Computed values

Within PBE+SOC, cubic PbTiO3 (space group Pm-3m) is found to have a volume of 12.4 Å³ per atom. Measurements on PbTiO3 (P4mm) find a volume of 12.62 Å³/atom (298 K, diffraction).
Within DFT (PBEsol), Pt3CoGeSi3 (space group Pm, monoclinic) (-0.5% biaxial strain in the (001) plane) is found to have a volume of 14.2 Å³ per atom.
Within DFT (PBE), B2NP (space group Ima2, orthorhombic) is found to have a hole mass (harmonic mean over directions) of 0.308 m_e and an energy relative to the R3m order of -13.23 meV/atom.
Within DFT (PBEsol), TiCo (space group Pm-3m) (+1.5% biaxial strain in the (001) plane, other dimensions held) is found to have a mean distance to the nearest neighbour of 2.569 Å, a shortest distance from Co to its first shell of neighbours of 2.569 Å and a longest distance from Co to its first shell of neighbours of 2.569 Å.
Ge2Bi2Te5 (space group Cm, monoclinic) (+2.25% uniaxial strain along [100]) was studied in DFT (r2SCAN), where its lattice constant a equals 14.08 Å, its lattice constant b equals 6.168 Å, its lattice constant c equals 9.821 Å, its density equals 6.535 g/cm³, its mean distance to the nearest neighbour equals 2.853 Å and its shortest distance from Bi to its first shell of neighbours equals 2.931 Å. Experimentally, unstrained Ge2Bi2Te5 (trigonal, P-3m1) has a density of 7.17 g/cm³ (293 K, calculated from lattice parameters).
ordered GaP0.5As0.5 (space group P3m1, trigonal) was studied in PBE+D3(BJ), where its calculated band gap equals 0.91 eV. Measurements on GaP0.5As0.5 (alloy, F-43m) find a band gap of 2.0 eV (300 K).
Within DFT (LDA), Ni3Zn3Ge2 (space group Pm, monoclinic) (+0.5% biaxial strain in the (001) plane) is found to have a density of states within about 0.2 eV of the Fermi level of 0.395 states/eV per atom.
Within r2SCAN0, rutile-type vanadium difluoride (-0.5% biaxial strain in the (001) plane) is found to have a largest spin moment on one atom of 2.737 μB.
PdRu3Ge2Si2 (space group Pm) was studied in SevenNet-l3i5 (machine-learned potential), where its bulk modulus equals 170 GPa.
Within GLLB-SC, WMoS2Se2 (space group P3m1) (at 0.5 GPa) is found to have a mean electron effective mass of 0.56 electron masses.
CdBe4S5 (space group R3m) was studied in DFT (PBEsol), where its calculated smallest direct gap equals 1.849 eV.
Within DFT (PBE), a nanosheet of bismuth sulphide (+6% uniaxial strain along a shortest lattice vector) (remark: doubtful) is found to have a hole mass (harmonic mean over directions) of 0.715 m_e.
Within DFT (PBEsol), ordered Sn0.25Ge0.75 (space group R3m, rhombohedral) (+0.5% biaxial strain in the (0001) plane) is found to have a density of states within about 0.2 eV of the Fermi level of 0.071 states/eV per atom, an energy relative to the unstrained cell of 0.429 meV/atom and a mean in-plane stress, positive in tension of 0.648 GPa.
Within DFT (PBE), Zr2TiO6 (space group P-3m1, trigonal) is found to have a volume of 10.5 Å³ per atom.
ordered MoS1.5Se0.5 (space group P3m1, trigonal) (at 1.5 GPa) was studied in r2SCAN+D3(BJ), where its lattice constant a equals 3.187 Å, its lattice constant c equals 12.24 Å, its density equals 5.660 g/cm³ and its mean distance to the nearest neighbour equals 2.417 Å.
Within DFT (r2SCAN), a nanosheet of MoSSe (+3% biaxial strain in its plane) is found to have a lowest optical phonon at the zone centre (negative if imaginary) of 124.3 cm⁻¹.
Within DFT (PBE), TiCoGa5 (space group P4/mmm, tetragonal) (+1% uniaxial strain along [001]) is found to have a density of states within about 0.2 eV of the Fermi level of 0.414 states/eV per atom, an energy relative to the unstrained cell of 0.553 meV/atom and a uniaxial stress, positive in tension of 1.392 GPa.
A nanosheet of ordered Hf0.75Ti0.25S0.25Se1.75 (+2% biaxial strain in its plane) was studied in DFT (LDA), where its ionization potential equals 5.78 eV.
CeLaFe4 (space group F-43m, cubic) was studied in PET-OMat-S (machine-learned potential), where its lowest optical phonon at the zone centre (negative if imaginary) equals 102.1 cm⁻¹.
Within DFT (LDA), L12 LaTl3 is found to have a formation energy of -0.44 eV per atom. As measured, it has a formation enthalpy of -181 kJ/mol (AuCu3 type, 298 K, calorimetry).
Within PET-OMat-S (machine-learned potential), FeCoPdCu (space group Pmmm, orthorhombic) (-3% biaxial strain in the (001) plane) is found to have an energy relative to the unstrained cell of 21.57 meV/atom and a mean in-plane stress, positive in tension of -9.895 GPa.
Within PET-MAD-S 1.6 (machine-learned potential), Zn2SnPCl3 (space group P4/mmm) is found to have a lowest optical phonon at the zone centre (negative if imaginary) of -63.99 cm⁻¹.
MnFe2PdNi12 (space group R-3m, rhombohedral) was studied in optB88-vdW, where its net magnetic moment equals 0.98 μB per atom.
Within DFT (LDA), silver sulfobromide (space group Fmm2, orthorhombic) is found to have a volume of 20.6 Å³ per atom.